DFT results

With optB88-vdW, we obtain for HfZrB2 (P4/mmm) (remark: doubtful: it includes the strain energy of another functional's geometry) a formation energy of -0.47 eV/atom.
Calculations on SnAuLa (P6₃mc) (+2% biaxial strain in (0001), no Poisson relaxation) with HSE06 (remark: doubtful: the average over energy may be far from the value at the Fermi level itself, and can even change the other way) yield a density of states within about 0.2 eV of the Fermi energy of 0.190 states/eV per atom.
With PET-MAD-S 1.6 (machine-learned potential), we obtain for InAl5AsSb5 (P3m1) (+3% biaxial strain in the (11-20) plane) a lowest optical phonon frequency at Γ (imaginary shown as negative) of 31.34 cm⁻¹.
Calculations on AlInNa₂Se₄ (I-4) with PBEsol yield a total (electronic + ionic) dielectric constant of 8.6.
Calculations on Zn₂Sr (I4₁/amd) with r2SCAN yield a formation energy of -0.25 eV/atom.
With r2SCAN, we obtain for InZn (Pmmn) (on the lattice of InSn) (remark: doubtful: it relaxed to a cell whose proportions differ from the given one's by over 8%) a density of states within about 0.2 eV of the Fermi energy of 0.464 states/eV per atom, an average band velocity magnitude at EF of 10.72 10⁵ m/s, an intraband plasma frequency ωp (isotropic average) of 8.953 eV and a bulk resistivity × MFP, directional mean of 8.475 10⁻¹⁶ Ω m².
With HSE06, we obtain for SnYCd₂N (P4/mmm) a calculated bandgap energy of 0.00 eV.
Calculations on Ti4Pt4Sn3Si (Pmm2) with LC-ωPBE yield a calculated minimum direct band gap of 5.486 eV.
With r²SCAN+SOC, we obtain for VTaHf (Imma) a formation energy of 0.07 eV/atom.
With MACE-MPA-0 (machine-learned potential), we obtain for Li₂Rb₂GeO₄ (C2/m) (remark: without LO-TO splitting) a highest-frequency Γ mode without LO–TO splitting of 691 cm⁻¹.
Calculations on Mn₃Ti₂Y (P4/mmm) with LDA (remark: doubtful) yield a magnetization M of 0.81 μ_B/atom.
Calculations on InCuCl₄ (I-4) with vdW-DF-cx yield a Voigt–Reuss–Hill shear modulus of 6.32 GPa, an aggregate Young's modulus Y (VRH) of 16.25 GPa, a single-crystal elastic constant C11 of 16.16 GPa, a single-crystal elastic constant C12 of 10.18 GPa and a single-crystal elastic constant C13 of 10.57 GPa.
Experiment gives GaMn2V (Fm-3m) an ordered moment of -1.28 μB (for Mn, 295 K, neutron diffraction at room temperature). Calculations on GaMn₂V (P4/mmm) with LDA (remark: doubtful: the result may owe much to the strain of another method's geometry) yield a density of states within about 0.4 eV of the Fermi energy of 0.859 states/eV per atom, a spin polarisation in the vicinity of the Fermi level of -43.54 % and a maximum local spin moment of 1.703 Bohr magnetons.
With r²SCAN+D4, we obtain for In₂TeS (Pmn2₁) (uniaxially strained by +2% along [001]) a calculated bandgap energy of 1.28 eV.
With r2SCAN, we obtain for WMo₃O₁₂ (Cm) ((001) in-plane biaxial strain of +2.4%) a d_max from Mo to its first coordination shell of 1.767 Å and a strain perpendicular to the (001) plane of -3.617 %.
With AM05, we obtain for Ga₃ZnY (I4mm) a volume of 18.2 Å³ per atom.
With PET-MAD-S 1.6 (machine-learned potential), we obtain for NaBC (P6₃/mmc) a formation energy of -0.16 eV/atom.
As measured, TiZrAs (I4/mmm) has a = 3.793, c = 14.802 Å (La2Sb type). Calculations on TiZrAs (I4/mmm) with r2SCAN yield a cell parameter a of 3.778 Å, a cell parameter along the c axis of 14.88 Å, a calculated density of 6.694 g/cm^3, an average nearest-neighbor distance of 2.713 Å, a shortest bond length from As to its first coordination sphere of 2.694 Å and a d_max from As to its first coordination shell of 2.853 Å.
Calculations on AlAg₃ (Cmmm) with PET-MAD-S 1.6 (machine-learned potential) (remark: without LO-TO splitting) yield a highest-frequency Γ mode without LO–TO splitting of 201 cm⁻¹.
Calculations on GeSi₃C₆ (Cm) with rMS-RPBEl yield a density of states within about 0.2 eV of the Fermi energy of 0.152 states/eV per atom.
In the lab, unstrained SnSe (Pnma) shows a density of 6.179 g/cm³. Calculations on SnSe (P3m1) ((0001) in-plane biaxial strain of -2.4%) with r²SCAN+rVV10 yield a cell parameter a of 3.827 Å, a cell parameter along the c axis of 4.729 Å, a calculated density of 5.474 g/cm^3, an average nearest-neighbor distance of 2.718 Å, a shortest bond length from Sn to its first coordination sphere of 2.718 Å and a d_max from Sn to its first coordination shell of 2.718 Å.
Calculations on MnAgCuSbS₄ (I-4) with rMS-RPBEl yield a density of states within about 0.4 eV of the Fermi energy of 0.307 states/eV per atom, a spin polarisation in the vicinity of the Fermi level of 35.37 % and a maximum local spin moment of 4.176 Bohr magnetons.
With AM05, we obtain for ZrSnI₆ (R-3) a formation energy of -0.81 eV/atom.
Calculations on AcSr₂NaTe₂Se₂ (P2/m) (uniaxial ε_[010] = +3%, ε⊥ = 0) with HSE06 yield a calculated minimum direct band gap of 2.135 eV.